Q: What does DFT-HSE06 give for AgBaP in I4_1md?
A: The theoretical minimum direct energy gap is 0.872 eV.

Q: What does HSE06+D3(BJ) give for Sb2BiPTe2Se4 in Cm (remark: doubtful: it includes the strain energy of another functional's geometry)?
A: The ΔH_mix relative to SbBiTeSe2 (Cm) and SbPTeSe2 (Cm) is -7.239 meV/atom.

Task: estimate the DFT-r2SCAN result for PbBa2GeO6 in P2_1.
Answer: hole conductivity effective mass (directional harmonic mean) 3.951 m_0, Voigt–Reuss–Hill shear modulus 25.36 GPa, polycrystalline Young's modulus (Hill) 66.07 GPa, Poisson's ratio (Hill) 0.302 and aggregate compressional wave velocity V_P 3.900 km/s

Task: estimate the DFT-HSE06 result for AlPO4 (aluminum phosphate) in P2_1 (-1.2% biaxial strain in the (001) plane).
Answer: length of lattice vector a 5.021 Å, cell parameter along the b axis 8.348 Å, c-axis lattice parameter 5.134 Å, density ρ 2.154 g/cc, mean NN distance 1.554 Å and minimum distance from Al to its nearest neighbors 1.724 Å
In the lab, unstrained AlPO4 (P3121) shows a density of 2.57 g/cm³ (printed as specific gravity).

Task: estimate the DFT-HSE06 result for CuSr2O4 in I4/mmm (at 4 GPa).
Answer: theoretical electronic band gap 0.00 eV

Task: estimate the DFT (LDA) result for NaCs5H4F2 in Cmmm.
Answer: m_e* 0.86 m_0

Q: What does PET-OMat-S (machine-learned potential) give for Sn2CuSb in R-3m?
A: The compression modulus is 56 GPa.

Q: What does DFT (LDA) give for Ba2PCl in R-3m?
A: The ΔE_f is -1.77 eV per atom.

Q: What does EAM (force field) give for Al2Ti in P2/m?
A: The cell volume per atom is 17.2 Å3/atom.
Experimentally, Al2Ti (Cmmm) has a volume of 16.09 Å³/atom (diffraction).

Task: estimate the DFT-r2SCAN result for Pb2HfGeO8 in Pmmm.
Answer: cell volume per atom 12.5 Å3/atom

Task: estimate the DFT (LDA) result for Al4PAs2Sb in P-42m (remark: without LO-TO splitting).
Answer: highest-frequency Γ mode without LO–TO splitting 394 1/cm

Task: estimate the r2SCAN+SOC result for BAl2N3 in Cc.
Answer: cell volume per atom 8.8 Å3/atom

Task: estimate the DFT-HSE06 result for AuAgSr2PSb in Cm.
Answer: cell volume per atom 26.0 Å3/atom

Task: estimate the DFT-r2SCAN result for V3WC4 in Amm2.
Answer: min. optical phonon freq. at Γ (imag. as negative) 110.4 1/cm

Task: estimate the RPA@r2SCAN result for VMo2TiSi4 in Pmm2.
Answer: ΔE_f -0.27 eV per atom

Q: What does MACE-MPA-0+D3(BJ) (machine-learned potential) give for GeBiSe3 in P-31m?
A: The ΔE_f is -0.36 eV per atom.

Q: What does HISS give for PdHfSrAs2 in I-4m2?
A: The theoretical minimum direct energy gap is 0.782 eV.

Task: estimate the DFT-PBEsol result for CuNiPdHf in Pmmm.
Answer: cell volume per atom 14.0 Å3/atom

Q: What does DFT-r2SCAN give for ZnNiRuY2 in Imm2?
A: The mean density of states in a window of roughly ±0.2 eV centred on E_F is 0.620 states/eV per atom.

Task: estimate the DFT-HSE06 result for GaGeP in P3m1 (+4.5% shear strain between [0001] and [11-20]).
Answer: mean NN distance 2.367 Å, minimum distance from Ge to its nearest neighbors 2.352 Å and longest center-to-vertex distance in the Ge coordination polyhedron 2.474 Å

Q: What does DFT-PBEsol give for Au2AgBi3In2 in C222?
A: The min. optical phonon freq. at Γ (imag. as negative) is -28.38 1/cm.

Task: estimate the DFT-PBEsol result for Zn3CdSe3Te in Cm.
Answer: ΔE_f -0.53 eV per atom

Task: estimate the DFT (LDA) result for Au2WS4 in I-42m (on the lattice of Ag2WS4).
Answer: min. optical phonon freq. at Γ (imag. as negative) 40.98 1/cm

Q: What does DFT-r2SCAN give for PtV3GeSi3 in P4mm?
A: The mean density of states in a window of roughly ±0.2 eV centred on E_F is 0.708 states/eV per atom.

Q: What does DFT-r2SCAN give for ScS (scandium monosulfide) in P6_3/mmc?
A: The θ_D^el is 547.4 K.

Q: What does DFT-r2SCAN give for AlIn2NAs2 in I-4m2 (+1% biaxial strain in the (001) plane)?
A: The cell volume per atom is 22.0 Å3/atom.

Q: What does HSE06+D3(BJ) give for C2Cl4S2 in P2_1/c (at 6 GPa) (remark: without LO-TO splitting)?
A: The highest-frequency Γ mode without LO–TO splitting is 909 1/cm.

Task: estimate the DD-r2SCANH result for AlGaTe2Se in Cmc2_1.
Answer: theoretical electronic band gap 1.54 eV

Q: What does DFT-PBEsol give for W3Te4 in P6_3/m (+3% uniaxial strain along [1-100]) (remark: without LO-TO splitting)?
A: The highest-frequency Γ mode without LO–TO splitting is 207 1/cm.

Q: What does rVV10 give for MoZrS4 in Cm?
A: The ΔE_f is -1.13 eV per atom.

Task: estimate the PET-OMat-S (machine-learned potential) result for Al3Ga2N5 in Imm2 (at 20 GPa).
Answer: κ_l,avg (300 K) 136.1 W/m·K and κ_l,avg (300 K, no isotope scattering) 146.8 W/m·K

Q: What does SevenNet-l3i5 (machine-learned potential) give for AlZnIr2 in I4/mmm?
A: The cell volume per atom is 13.8 Å3/atom.